Simulation summary

Formula; Symmetry; System; lab value; Functional; Remark; Result
Ti₃CoSi₈; Pm3̄m, no. 221; -; -; GGA-PBE; -; "theoretical density 3.562 g/cm3; average nearest-neighbor distance 2.340 Å; a-axis length 5.840 Å; mean distance between the titanium site and the 8 closest atoms 2.639 Å"
HfZr₂VS₈; P4̄m2, no. 115; -; -; GGA-PBE; -; "theoretical density 4.676 g/cm3; average nearest-neighbor distance 2.524 Å; a-axis length 4.342 Å; cell parameter along the c axis 12.59 Å; mean distance between the vanadium site and the 4 closest atoms 2.478 Å"
Cs2IBr; Fm-3m; +1.6% biaxial strain in the (001) plane; -; GGA-PBEsol; -; "theoretical density 4.516 g/cm3; average nearest-neighbor distance 3.836 Å; minimum first-shell distance around I 3.836 Å; d_max from I to its first coordination shell 3.836 Å; strain along the (001) plane normal -0.815 %"
SnSi₂O₆; C2, no. 5; -; -; GGA-PBEsol; -; "theoretical density 3.532 g/cm3; average nearest-neighbor distance 1.662 Å; a-axis length 9.199 Å; length of lattice vector b 4.869 Å; cell parameter along the c axis 5.686 Å; conventional unit-cell parameter β 90.71 deg"
Al₄PAs₂Sb; Amm2, no. 38; -; -; GGA-PBEsol; -; "theoretical density 3.594 g/cm3; average nearest-neighbor distance 2.442 Å; a-axis length 4.062 Å; length of lattice vector b 8.133 Å; cell parameter along the c axis 11.48 Å; mean distance between the aluminum site and the 4 closest atoms 2.490 Å"
GdTiO₃; Pm3̄m, no. 221; -; -; GGA-PBEsol; -; "theoretical density 7.291 g/cm3; average nearest-neighbor distance 2.092 Å; a-axis length 3.863 Å; mean distance between the gadolinium site and the 12 closest atoms 2.732 Å"
Mg5Cd3Se8; P222; -; -; GGA-PBEsol; -; "theoretical density 4.208 g/cm3; average nearest-neighbor distance 2.582 Å; a-axis length 5.973 Å; length of lattice vector b 6.003 Å; cell parameter along the c axis 12.00 Å; mean distance between the selenium site and the 4 closest atoms 2.595 Å"
PdMn; P4/mmm, no. 123; -; a = 2.877, c = 3.585 Å (diffraction); GGA-PBEsol; not the ground state; "theoretical density 9.284 g/cm3; average nearest-neighbor distance 2.667 Å; a-axis length 2.938 Å; cell parameter along the c axis 3.343 Å; mean distance between the manganese site and the 12 closest atoms 2.757 Å"
CdGa2S4; Fd-3m; -; CdGa2S4 (defect chalcopyrite, I-4): density = 4.03 g/cm³; GGA-PBEsol; -; "theoretical density 4.533 g/cm3; average nearest-neighbor distance 2.464 Å; a-axis length 10.37 Å; mean distance between the gallium site and the 6 closest atoms 2.461 Å"
NaCl-type MnTe; -; -; "a = 6.03 Å (B1, high-temperature modification, stable above 1040 C); MnTe (hexagonal, P63/mmc): density = 6 g/cm³ (298 K)"; GGA-PBE; not the ground state; "theoretical density 6.405 g/cm3; average nearest-neighbor distance 2.871 Å; a-axis length 5.742 Å; mean distance between the manganese site and the 6 closest atoms 2.871 Å"
SiC; Pmma, no. 51; -; SiC (phase not stated): density = 3.22 g/cm³ (whisker); GGA-PBEsol; -; "theoretical density 3.135 g/cm3; average nearest-neighbor distance 1.855 Å; a-axis length 2.787 Å; length of lattice vector b 2.558 Å; cell parameter along the c axis 11.92 Å; mean distance between the carbon site and the 4 closest atoms 1.652 Å"
Tl₂NiZrTe₄; I4̄2m, no. 121; -; -; GGA-PBEsol; -; "theoretical density 7.776 g/cm3; average nearest-neighbor distance 2.740 Å; a-axis length 8.306 Å; cell parameter along the c axis 6.619 Å; mean distance between the zirconium site and the 4 closest atoms 2.751 Å"
InGa3Al3N7; Cm; -; -; GGA-PBEsol; -; "theoretical density 5.195 g/cm3; average nearest-neighbor distance 1.921 Å; a-axis length 10.59 Å; length of lattice vector b 3.188 Å; cell parameter along the c axis 9.575 Å; conventional unit-cell parameter β 95.66 deg"
Cs3VO4; I-42m; -; -; GGA-PBEsol; -; "theoretical density 4.304 g/cm3; average nearest-neighbor distance 2.163 Å; a-axis length 5.996 Å; cell parameter along the c axis 11.03 Å; mean distance between the cesium site and the 4 closest atoms 2.899 Å"
Fe₂Pt₃MnNi₂; Pmm2, no. 25; -; -; GGA-PBEsol; not the ground state; "theoretical density 14.06 g/cm3; average nearest-neighbor distance 2.572 Å; a-axis length 3.650 Å; length of lattice vector b 3.738 Å; cell parameter along the c axis 7.527 Å; mean distance between the manganese site and the 12 closest atoms 2.647 Å"
CoPt₂Si₆; Immm, no. 71; -; -; GGA-PBE; -; "theoretical density 7.518 g/cm3; average nearest-neighbor distance 2.373 Å; a-axis length 3.949 Å; length of lattice vector b 5.784 Å; cell parameter along the c axis 11.94 Å; mean distance between the platinum site and the 8 closest atoms 2.512 Å"